compound; space group; system; method; cell volume per atom [Å^3/atom]; lab value
Ga2Al3As5; Cm; -0.8% uniaxial strain along [100]; HSE03; 22.9; -
BaO4Y2; Fd-3m, No. 227; -; LAK; 18.1; -
MnWV4; F-43m; -; PBEsol; 13.4; -
ordered Sc0.25In0.5Al0.25N; R-3m, No. 166; at 2 GPa; PBEsol; 11.1; -
ordered Ga0.5Al0.5As0.5Sb0.5; P3m1, No. 156; at 8 GPa; LDA; 22.7; -
SnGe3O8; Immm; -; optB88-vdW; 10.4; -
cubic YOF; F-43m; -; r²SCAN; 13.0; YOF (R-3m): volume = 13.10 Å³/atom (diffraction)
ordered ZnSe0.5Te0.5; P3m1, No. 156; -; PBEsol; 25.1; -
hexagonal Na3Sb; -; at 8 GPa; WC; 22.9; Na3Sb (P63/mmc) at ambient pressure: volume = 29.48 Å³/atom (diffraction)
AgBr2ClPb; Pm, No. 6; -; HSEsol; 35.0; -
BeSe3Zn2; P3m1, No. 156; at 1 GPa; PBEsol+U+D3(BJ)-ATM; 19.9; -
BiCa2P2Pb2SbSr2; Cm, No. 8; -; rMS-RPBEl; 33.7; -
LaPRh; I41md, No. 109; under uniaxial strain of -2.4% in the [110] direction; HISS+SOC; 20.0; -
PtSiY2; Amm2, No. 38; -; r²SCAN; 22.3; -
Cu4Si2Zr3; P-62m, No. 189; -; HSE06; 15.5; volume = 15.55 Å³/atom (diffraction)
F4Pd; I41md, No. 109; -; PET-MAD-S 1.6 (machine-learned potential); 12.7; F4Pd (Fdd2): volume = 12.57 Å³/atom (diffraction)